DFT results

| Crystal | Symmetry | System | Functional | Remark | Result | lab value |
|---|---|---|---|---|---|---|
| β-germanium(IV) nitride(0001) | No. 176 | 7.8-Å-thick slab | DFT (LDA) | - | CBM depth below vacuum 5.53 eV | - |
| LaYScAlO6 | I-4 | - | PBE+rVV10L | doubtful: it includes the strain energy of another functional's geometry | alloy formation enthalpy from the I-42m parent compounds LaYAl<sub>2</sub>O<sub>6</sub> and LaYSc<sub>2</sub>O<sub>6</sub> -2.135 meV per atom | - |
| K<sub>4</sub>Sn<sub>3</sub>Si<sub>9</sub>P<sub>12</sub> | No. 6 | - | PBE0@PBE | - | calculated bandgap energy 2.15 eV | - |
| Ga<sub>5</sub>PAs<sub>4</sub> | No. 8 | Ge substitutional on As (site 1 of 4), 1-in-20 replacement | r2SCAN+D3(BJ)-ATM | doubtful | substitutional energy 1.42 eV | - |
| Bi<sub>2</sub>Sb<sub>2</sub>S<sub>3</sub>Te<sub>3</sub> | No. 8 | ultrathin sheet, 1L nanosheet | PET-OMAD-S+D3(BJ) (machine-learned potential) | - | E<sub>f</sub> -0.17 eV/atom | - |
| LaZnPO | No. 129 | Bi substitutional on Zn, ε<sub>biaxial</sub> = -2.4%, strain plane (001) in the ordered-cell basis, doping level 1/8 | PW91 | doubtful: it includes the strain energy of another functional's geometry | substitutional energy 4.11 eV | - |
| YPt<sub>2</sub>Si<sub>2</sub>(100) | No. 129 | 8.4-Å-thick slab | DFT (PBE) | - | WF 4.29 eV | - |
| TiNbAl<sub>6</sub> | No. 65 | - | PET-OMAD-S (machine-learned potential) | - | shear modulus (VRH average) 87.71 GPa; VRH Young's modulus 207.0 GPa; largest normal-mode wavenumber at the simulation cell's Brillouin-zone center 363.3 cm^-1; alloy formation enthalpy from the I4/mmm parent compounds NbAl<sub>3</sub> and TiAl<sub>3</sub> -0.274 meV per atom; isotropic Poisson ratio (VRH) 0.180; longitudinal acoustic velocity (polycrystalline average) 7.481 km/s | - |
| MoSiC2 | P3m1 | B substituting for C (site 4 of 6), 1 in 24 | DFT (r2SCAN) | doubtful: it includes the strain energy of another functional's geometry | substitutional energy 0.39 eV | - |
| In<sub>3</sub>SbBi<sub>2</sub> | No. 25 | neutral vacancy on the In sublattice (site 3 of 4), 24-atom simulation cell | DFT (LDA) | doubtful | N(E) within ~0.4 eV of E<sub>F</sub> 0.400 states/eV per atom | - |
| HfZrGe2O8 | I-4 | - | MACE-MPA-0+D3(BJ) (machine-learned potential) | - | B<sub>0</sub> 220 GPa | - |
| Zn<sub>2</sub>PBr | No. 160 | Si substitutional on P, ε<sub>biaxial</sub> = +1%, strain plane (0001) in the ordered-cell basis, doping level 1/7 | vdW-DF | doubtful: the moment doesn't fit the electron count, so bands are partly filled on this k-mesh | total spin magnetic moment of the cell 0.554 Bohr magnetons; highest spin magnetic moment among all atomic sites 0.133 Bohr magnetons | - |
| AuAg<sub>12</sub>In<sub>3</sub> | No. 47 | Cd substitutional on Ag (site 5 of 5), 8.33% Cd doping | DFT (r2SCAN) | - | N(E) within ~0.4 eV of E<sub>F</sub> 0.280 states/eV per atom | - |
| AlInGa4P4As2 | Cm | (010) surface, 11.9 Å film | DFT (r2SCAN) | - | ionisation energy 5.44 eV | - |
| LaSc<sub>2</sub>S<sub>3</sub> | No. 71 | - | SevenNet-l3i5 (machine-learned potential) | - | shear modulus (VRH average) 35.16 GPa; VRH Young's modulus 94.04 GPa; largest normal-mode wavenumber at the simulation cell's Brillouin-zone center 330.8 cm^-1; alloy formation enthalpy from the Fm-3m parent compounds LaS and ScS 32.91 meV per atom; isotropic Poisson ratio (VRH) 0.337; longitudinal acoustic velocity (polycrystalline average) 5.684 km/s | - |
| Ta<sub>2</sub>NbC<sub>3</sub>(100) | No. 12 | 20.0-Å-thick slab | DFT (PBEsol) | - | N(E) within ~0.2 eV of E<sub>F</sub> 0.275 states/eV per atom | - |
| Cr<sub>2</sub>NCl(11-20) | No. 156 | 7.8-Å-thick slab | DFT (PBE) | doubtful | WF 4.60 eV | - |
| InAl<sub>2</sub>As<sub>2</sub>Sb | No. 44 | neutral H interstitial, 30-atom simulation cell | DFT (r2SCAN) | doubtful | total spin magnetic moment of the cell 0.175 Bohr magnetons; highest spin magnetic moment among all atomic sites 0.008 Bohr magnetons | - |
| aluminum orthophosphate (AlPO<sub>4</sub>) | No. 4 | (001) surface plane, 4.5-Å-thick slab | DFT (PBE) | - | ionisation energy 8.23 eV | - |
| Sc3InAlN5 | Imm2 | - | PET-OMat-S (machine-learned potential) | - | volume per atom 11.3 Å^3/atom | - |
| silver hydrogen fluoride (AgHF<sub>2</sub>) | No. 166 | neutral vacancy on the F sublattice, supercell size: 52 atoms, reference: pure elements | DFT (PBE) | - | energy of formation 3.74 eV | - |
| In<sub>2</sub>GaAlAs<sub>4</sub> | No. 160 | neutral antisite Al on the As sublattice (next to 1 Ga and 3 In), 32-atom simulation cell | optB88-vdW | doubtful | total spin magnetic moment of the cell 0.154 Bohr magnetons; highest spin magnetic moment among all atomic sites 0.030 Bohr magnetons | - |
| Hf<sub>5</sub>TiC<sub>6</sub>(100) | No. 12 | 14.5-Å-thick slab | DFT (PBE) | - | WF 3.10 eV | - |
| hafnium titanate (HfTiO<sub>4</sub>) | No. 11 | (010) surface plane, 7.7-Å-thick slab | optB88-vdW | doubtful: it includes the strain energy of another functional's geometry | specific surface energy 0.63 J/m^2 | - |
| ScCuO<sub>2</sub> | No. 12 | - | hybrid DFT (HSE06) | - | calculated bandgap energy 3.60 eV | ScCuO2 (phase not stated): optical gap 3.3 eV |
| HfZr<sub>2</sub>TiO<sub>8</sub> | No. 65 | N substitutional on O (next to 1 Hf and 2 Zr), 1-in-16 replacement | DFT (PBEsol) | - | total spin magnetic moment of the cell 0.999 Bohr magnetons; highest spin magnetic moment among all atomic sites 0.443 Bohr magnetons | - |
| NiFe(10-10) | No. 166 | 5.0-Å-thick slab | DFT (PBEsol) | - | N(E) within ~0.2 eV of E<sub>F</sub> 1.080 states/eV per atom; spin polarization ratio near the Fermi energy -67.14 %; highest spin magnetic moment among all atomic sites 2.825 Bohr magnetons | - |
| tantalum diarsenide (TaAs<sub>2</sub>) | No. 12 | (100) surface plane, 8.1-Å-thick slab | DFT (PBE) | doubtful: it includes the strain energy of another functional's geometry | specific surface energy 1.45 J/m^2 | - |
| CaMg<sub>2</sub>S<sub>3</sub>O<sub>12</sub> | No. 176 | - | DFT (PBE) | - | directionally averaged hole effective mass (harmonic mean) 5.397 mₑ | - |
| Co<sub>6</sub>Pd(100) | No. 12 | 3.9-Å-thick slab | DFT (PBEsol) | - | average distance from each atom to its closest neighbor 2.326 Å; film thickness measured between the outermost atomic centers 3.064 Å; shortest interatomic distance d<sub>min</sub> 2.278 Å | - |
| tungsten disulphide (WS<sub>2</sub>) | No. 194 | ultrathin sheet, N = 3 layers | rev-vdW-DF2 | - | ionisation energy 5.31 eV | WS2 (R3m): ionisation energy 5.74 eV (film, 1 layer) |
| diamond cubic Si | Fd-3m | - | SCAN | - | calculated largest E<sub>g</sub> near the Fermi energy 0.842 eV; calculated E<sub>gap</sub> (HOMO-LUMO) 0.842 eV | band gap 1.12 eV (diamond structure) |